Simulation summary

compound, space group, case, theory, remark, highest optical phonon frequency at Γ [1/cm], measured
RaAlInTe4, I222, -1.2% uniaxial strain along [100], PET-MAD-S 1.6 (machine-learned potential), without LO-TO splitting, 303, -
BaSi2, P6/mmm, "-3% biaxial strain in the (11-20) plane, other dimensions held", DFT-PBEsol, without LO-TO splitting, 476, "BaSi2 (orthorhombic, Pnma): highest zone-centre phonon 486 cm⁻¹ (film, Raman microscopy)"
BN, Fmm2, -, GFN1-xTB (tight binding), without LO-TO splitting, 1255, "BN (hexagonal, AA' stacking, P63/mmc): highest zone-centre phonon 1367 cm⁻¹ (infrared spectroscopy)"
trigonal C4Hf2SiTi, No. 156, -, DFT-r2SCAN, without LO-TO splitting, 768, -
orthorhombic Ba2O4Pt, No. 55, -, DFT-HSE06, without LO-TO splitting, 591, -
tetragonal AuHf2W, No. 123, -, DFT-r2SCAN, without LO-TO splitting, 166, -
tetragonal Ni3PtSi2, No. 99, -, MACE-MPA-0 (machine-learned potential), without LO-TO splitting, 433, -
HfTe2, P63mc, at 1.5 GPa, r2SCAN+D3(BJ), without LO-TO splitting, 193, -